Calculated properties

* Al-Ga compound Al5Ga3 in No. 12: DFT-PBEsol cell volume per atom 17 Å3/atom
* lead sodium oxide PbNaO2 in No. 123: DFT-r2SCAN density of states within about 0.2 eV of the Fermi energy 0.165 states/eV per atom, average Fermi velocity 8.199 10⁵ m/s
* mercury zinc sulfide HgZn3S4 in No. 156: DFT-PBEsol cell volume per atom 21 Å3/atom
* gallium aluminum arsenide Ga3AlAs4 in No. 115, (001) plane strained biaxially by -1%: GFN1-xTB (tight binding) lowest optical phonon frequency at Γ (imaginary shown as negative) 52.96 cm^-1
* zinc-blende AlAs in No. 216, (001) plane strained biaxially by -3%: GFN1-xTB (tight binding) cell volume per atom 21 Å3/atom; vs measured: unstrained AlAs (F-43m): volume = 22.67 Å³/atom (diffraction)
* La-Pt-Au-Al compound La2PtAuAl6 in No. 8: DFT-PBE cell volume per atom 21 Å3/atom
* Ga2SeS, ultrathin sheet: PW91 (remark: doubtful) ionization potential (IP) 6.2 eV
* SnGeSb4Te8 in C2/m, +2% biaxial strain in the (100) plane: rev-vdW-DF2 distance from antimony to the furthest atom in its first coordination sphere 3.274 Å, out-of-plane strain normal to (100) -2.183 %
* rhombohedral GeSe: rev-vdW-DF2 energy relative to the rock-salt phase -11.72 meV per atom
* SnGeSb2Te5 in Cm, +2% biaxial strain in the (010) plane, other dimensions held: DFT-HSE06 calculated band gap 0.0 eV
* Ga2PSb in No. 115: DFT-PBE cell volume per atom 25 Å3/atom
* Ga4P2AsSb in No. 8: MACE-MPA-0 (machine-learned potential) cell volume per atom 24 Å3/atom
* lead germanide Pb3Ge5 in No. 21: DFT (LDA) density of states within about 0.2 eV of the Fermi energy 0.483 states/eV per atom
* Sn3C2Ge in No. 8: DFT-PBEsol density of states within about 0.4 eV of the Fermi energy 0.120 states/eV per atom
* wurtzite InN in P63mc, -2.25% biaxial strain in the (0001) plane, other dimensions held: GFN1-xTB (tight binding) lowest optical phonon frequency at Γ (imaginary shown as negative) 66.18 cm^-1
* tin germanide SnGe in No. 216: DFT-PBEsol bulk modulus B 52 GPa